DFT results

Q: What does GFN1-xTB (tight binding) give for Mo3ReS8 (P-6m2) (-3.6% biaxial strain in the (0001) plane) (remark: doubtful: it relaxed to a cell whose proportions differ from the given one's by over 8%)?
A: The N(E) within ~0.4 eV of E_F is 0.248 states/eV per atom, the E(ε) − E(0) is 29.24 meV/atom and the average in-plane stress (tensile positive) is -7.555 GPa.

Q: What does DFT-r2SCAN give for RbOs2O6 (Fd-3m) (-2.25% biaxial strain in the (001) plane)?
A: The N(E) within ~0.4 eV of E_F is 0.566 states/eV per atom.

Task: estimate the DFT-r2SCAN result for GeSi9C2 (#8) (+1.5% biaxial strain in the (010) plane).
Answer: N(E) within ~0.4 eV of E_F 0.097 states/eV per atom, E(ε) − E(0) 6.026 meV/atom and average in-plane stress (tensile positive) 3.806 GPa

Task: estimate the DFT-r2SCAN result for Ru2Co2NiSi10 (#160) (+3% biaxial strain in the (0001) plane).
Answer: N(E) within ~0.4 eV of E_F 0.372 states/eV per atom, E(ε) − E(0) 21.72 meV/atom and average in-plane stress (tensile positive) 7.647 GPa

Task: estimate the DFT (LDA) result for TaW2MoS8 (#156) (-1.5% uniaxial strain along [1-100]).
Answer: N(E) within ~0.4 eV of E_F 0.166 states/eV per atom

Q: What does DFT-PBE give for Cu4Zn4AsP3 (#215)?
A: The N(E) within ~0.4 eV of E_F is 0.092 states/eV per atom.

Q: What does DFT-PBEsol give for Ru2CoNiSi8 (#160)?
A: The N(E) within ~0.4 eV of E_F is 0.347 states/eV per atom.

Q: What does DFT-r2SCAN give for Hf3C2N (#12) (+0.75% biaxial strain in the (010) plane)?
A: The N(E) within ~0.4 eV of E_F is 0.177 states/eV per atom, the E(ε) − E(0) is 2.476 meV/atom and the average in-plane stress (tensile positive) is 4.458 GPa.

Task: estimate the DFT (LDA) result for Ta5P6 (#193).
Answer: N(E) within ~0.4 eV of E_F 0.425 states/eV per atom

Task: estimate the DFT-PBE result for HfTi5Si6 (#47) (at 10 GPa).
Answer: N(E) within ~0.4 eV of E_F 0.539 states/eV per atom

Q: What does PBE+D3(BJ) give for Sn2S3Te (#156) (+2.4% biaxial strain in the (0001) plane, other dimensions held)?
A: The N(E) within ~0.4 eV of E_F is 0.249 states/eV per atom, the E(ε) − E(0) is 10.26 meV/atom and the average in-plane stress (tensile positive) is 2.777 GPa.

Task: estimate the DFT-PBE result for MgZnIn4N4F4 (F-43m) (remark: doubtful).
Answer: N(E) within ~0.4 eV of E_F 0.201 states/eV per atom

Task: estimate the LDA+SOC result for Lu2Bi2AsCl (#156).
Answer: N(E) within ~0.4 eV of E_F 0.673 states/eV per atom

As measured, FeGe2 (I4/mcm) at ambient pressure has an ordered moment of 1.2 μB (for Fe).
Task: estimate the DFT-PBEsol result for FeGe2 (Fmmm) (at 20 GPa).
Answer: N(E) within ~0.4 eV of E_F 0.459 states/eV per atom and largest atomic spin magnetic moment 1.042 Bohr magnetons

Task: estimate the DFT-PBE result for Si7C4Ge3 (#160) (-2.25% biaxial strain in the (0001) plane, other dimensions held).
Answer: N(E) within ~0.4 eV of E_F 0.242 states/eV per atom, E(ε) − E(0) 11.65 meV/atom and average in-plane stress (tensile positive) -5.767 GPa

Task: estimate the DFT-PBE result for μ-phase Ta7Fe6 (no spin).
Answer: N(E) within ~0.4 eV of E_F 1.406 states/eV per atom and ΔE relative to the FM-initialized calculation 78.45 meV per Fe atom